According to r2SCANh, Cs4MgAsP (R3m) has a cell volume per atom of 47.6 Å3/atom.

At the HSE06 level, Ag1 Cs2 Cu1 Na4 O4 (Cmmm) shows a cell volume per atom of 18.7 Å3/atom.

At the PBEsol level, In1 P1 S1 Zn1 (Cm) shows a cell volume per atom of 22.6 Å3/atom.

At the LDA level, Ni5 Ti1 (F-43m) shows a cell volume per atom of 11.0 Å3/atom.

According to LDA, Te1 Ti1 (Pnma) has a cell volume per atom of 20.4 Å3/atom. When Te1 Ti1 (P63/mmc) is measured, the volume is 20.34 Å³/atom (diffraction).

At the PBEsol level, La1 Pd1 Sb2 (P4/nmm) shows a cell volume per atom of 24.8 Å3/atom.

At the r²SCAN level, Cd4 Ge1 Se8 Si1 (Amm2) shows a cell volume per atom of 28.5 Å3/atom.

According to r²SCAN, Ca1 Nb2 Pt2 (Fmmm) has a cell volume per atom of 20.9 Å3/atom.

At the r²SCAN level, In2 S5 Si1 (P1) shows a cell volume per atom of 27.7 Å3/atom.

According to PBEsol, Cs2 F6 Ru1 Tl1 (Fm-3m) has a cell volume per atom of 19.6 Å3/atom.

At the PBEsol level, Al1 Ni1 Ru2 Si1 Ti1 (I4mm) shows a cell volume per atom of 12.8 Å3/atom.

According to PBEsol, In1 S1 Sb1 Sn1 (R3m) has a cell volume per atom of 29.8 Å3/atom.

At the EAM (force field) level, Ag1 Al3 (P4/nmm) shows a cell volume per atom of 16.6 Å3/atom.

At the r²SCAN level, As1 Bi3 S3 (P21/m) shows a cell volume per atom of 28.1 Å3/atom.

According to PET-OMat-S (machine-learned potential), Pr2O2S (P-3m1) has a cell volume per atom of 19.3 Å3/atom.

According to MACE-MPA-0 (machine-learned potential), Hf1 Mg1 Zn1 (P4/nmm) (remark: doubtful: it relaxed to a cell whose proportions differ from the given one's by over 8%) has a cell volume per atom of 19.5 Å3/atom.